When MgTe (F-43m) is measured, the band gap is 3.67 eV (2 K). HSE gives MgTe [R-3m] a calculated smallest valence-to-conduction band separation at the same k-point of 2.55 eV.

In experiments on CrCl2 (Pnnm), the density is 2.9 g/cm³ (298 K) and the cohesive energy is 3.58 eV per atom (heats of formation). r²SCAN predicts that orthorhombic CrCl2 [Pnnm, No. 58] has a theoretical density of 2.93 g/cm^3, a formation energy ΔE_cp relative to the most competing phases of -44 meV per atom and an atomisation energy per atom of 3.43 eV per atom.

r2SCAN+rVV10 predicts that the (10-13) surface of Mg3Si2O5(OH)4 [P31m] has a surface energy per unit area of 0.87 J m⁻².

r²SCAN gives orthorhombic Sr2CaTi3Pd6Sb6 [Fdd2, No. 43] a shear elastic modulus of 40 GPa and a Young modulus of 103 GPa.

r2SCAN+rVV10 gives rhombohedral MgSi2As2Br2 [R-3m, No. 166] a magnetization M of 0.00 μ_B/atom.

anisotropic Eliashberg theory in r2SCAN gives hexagonal Ti2InO [P6_3/mmc, No. 194] (spin-orbit: if heavy) a superconducting transition temperature from anisotropic Eliashberg theory in r2SCAN, including any correction for spin-orbit coupling of 15.4 K.

Experimentally, SbO2 (Pna21) has a volume of 12.81 Å³/atom (diffraction). r2SCAN+rVV10 gives SbO2 [Fd-3m] a volume of 17.3 Å³/atom.

HSE predicts that CdTeO3 [Pbca] has a calculated smallest valence-to-conduction band separation at the same k-point of 4.79 eV.